First-principles data

According to BEEF-vdW, Zn4IrCu (space group I4/mmm, no. 139) (remark: without LO-TO splitting) has a top optical phonon of 255 cm⁻¹.
At the r²SCAN level, V6Mo (space group R-3, no. 148) ((0001)-plane biaxial strain: +1.5%) (remark: without LO-TO splitting) shows a top optical phonon of 250 cm⁻¹.
According to r²SCAN, LuSi2NbO8 (space group I-4m2) (remark: without LO-TO splitting) has a top optical phonon of 1072 cm⁻¹.
According to HSE, BeZnS2 (space group Pmc21, no. 26) (remark: without LO-TO splitting) has a top optical phonon of 586 cm⁻¹.
According to rVV10, SiH3I (space group Pmn21, no. 31) (remark: without LO-TO splitting) has a top optical phonon of 2191 cm⁻¹.
At the r²SCAN level, SnSbO2I (space group I4mm) (remark: without LO-TO splitting) shows a top optical phonon of 410 cm⁻¹.
According to GGA-PBEsol, rock-salt CsF (space group Fm-3m) (+0.8% uniaxial strain along [001]) (remark: without LO-TO splitting) has a top optical phonon of 120 cm⁻¹. Experimentally, CsF (Fm-3m) has a highest zone-centre phonon of 127 cm⁻¹ (film, far-infrared transmission).
At the GGA-PBEsol level, Pd3AuZn4 (space group P4/mmm, no. 123) (remark: without LO-TO splitting) shows a top optical phonon of 211 cm⁻¹.
At the PET-OMAD-S (machine-learned potential) level, pyrite-type GeN2 (space group Pa-3, no. 205) (remark: without LO-TO splitting) shows a top optical phonon of 991 cm⁻¹.
At the GGA-PBEsol level, InSe (space group Pnnm, no. 58) (remark: doubtful: it relaxed to a cell whose proportions differ from the given one's by over 8%; without LO-TO splitting) shows a top optical phonon of 223 cm⁻¹. In experiments on InSe (gamma (layered), R3m), the highest zone-centre phonon is 227 cm⁻¹ (Raman).
According to r²SCAN, MnIr7 (space group Fm-3m, no. 225) (remark: not the ground state; without LO-TO splitting) has a top optical phonon of 221 cm⁻¹.
According to GGA-PBEsol, Sc2BiO2 (space group I4/mmm, no. 139) (in the Y2BiO2 lattice) (remark: without LO-TO splitting) has a top optical phonon of 487 cm⁻¹.
According to r²SCAN, zinc-blende AlSb (remark: without LO-TO splitting) has a top optical phonon of 314 cm⁻¹. In the lab, it shows a highest zone-centre phonon of 319 cm⁻¹ (infrared reststrahlen reflectivity).
At the PET-OMat-S+D3(BJ) (machine-learned potential) level, Zr2PbGeS6Se2 (space group Cm) (remark: without LO-TO splitting) shows a top optical phonon of 510 cm⁻¹.
According to PET-OMAD-S (machine-learned potential), InAl2As3 (space group Imm2) (remark: without LO-TO splitting) has a top optical phonon of 345 cm⁻¹.
According to MACE-MPA-0 (machine-learned potential), ZrPt4Sn (space group F-43m, no. 216) (remark: without LO-TO splitting) has a top optical phonon of 243 cm⁻¹.
According to PET-OMAD-S (machine-learned potential), RbCa2Cl5 (space group Immm) (+3.6% shear strain between [010] and [100]) (remark: without LO-TO splitting) has a top optical phonon of 252 cm⁻¹.
According to PET-OMat-S+D3(BJ) (machine-learned potential), LiZnN (space group F-43m, no. 216) (under uniaxial strain of +0.5% in the [111] direction) (remark: without LO-TO splitting) has a top optical phonon of 484 cm⁻¹.
According to SevenNet-0 (machine-learned potential), SrMgAu2In2 (space group P-3m1) (remark: without LO-TO splitting) has a top optical phonon of 159 cm⁻¹.
According to MACE-MPA-0 (machine-learned potential), Na2CdZrO4 (space group I-4, no. 82) (remark: without LO-TO splitting) has a top optical phonon of 675 cm⁻¹.
At the r2SCAN+D3(BJ) level, Hf4S5Te3 (space group Pm, no. 6) (remark: without LO-TO splitting) shows a top optical phonon of 317 cm⁻¹.
At the HSE level, MoPt2-type VPt2 (space group Immm) (+1% biaxial strain in the (001) plane) (remark: without LO-TO splitting) shows a top optical phonon of 228 cm⁻¹.
At the r²SCAN level, NbP2 (space group C2/m, no. 12) ((001)-plane biaxial strain: +0.5%) (remark: without LO-TO splitting) shows a top optical phonon of 436 cm⁻¹.
According to HSE, NaICl2 (space group C2/c, no. 15) (remark: without LO-TO splitting) has a top optical phonon of 271 cm⁻¹.
At the GGA-PBEsol level, Y2CuAu (space group Fm-3m, no. 225) (in the Y2CuGa lattice) (remark: without LO-TO splitting) shows a top optical phonon of 164 cm⁻¹.
According to r²SCAN, Ag3GaP2O8 (space group C2/m, no. 12) (remark: without LO-TO splitting) has a top optical phonon of 1115 cm⁻¹.
According to LDA, LaFe2Ge2 (space group I4/mmm, no. 139) (remark: without LO-TO splitting) has a top optical phonon of 327 cm⁻¹.
According to PET-OMAD-S (machine-learned potential), MoCuZn2 (space group P4/mmm, no. 123) (remark: without LO-TO splitting) has a top optical phonon of 244 cm⁻¹.
According to r²SCAN, Ga4P3As (space group P3m1, no. 156) (remark: without LO-TO splitting) has a top optical phonon of 382 cm⁻¹.
At the GGA-PBEsol level, PdNiSb (space group F-43m, no. 216) (remark: without LO-TO splitting) shows a top optical phonon of 246 cm⁻¹.
At the MACE-MPA-0 (machine-learned potential) level, Co2PdAl3 (space group P4/mmm, no. 123) (remark: without LO-TO splitting) shows a top optical phonon of 347 cm⁻¹.
According to r²SCAN, Sc2NiP (space group Amm2, no. 38) (remark: without LO-TO splitting) has a top optical phonon of 325 cm⁻¹.